Calculated properties

We ran PBEsol on V₂Au₃N in P-3m1 and found that its phonon-limited resistivity at 300 K is 13.2 μΩ cm.
Experiment gives RhO2 (P42/mnm) a resistivity of 80 μΩ cm (film, 295 K). When RhO2 in P42/mnm is calculated with PBEsol, the phonon-limited resistivity at 300 K is 10.4 μΩ cm.
We ran r2SCAN on LiInGa₂ in P4/mmm and found that its phonon-limited resistivity at 300 K is 10.4 μΩ cm.
When ZrTi2B6 in P6/mmm is calculated with r2SCAN, the phonon-limited resistivity at 300 K is 6.5 μΩ cm.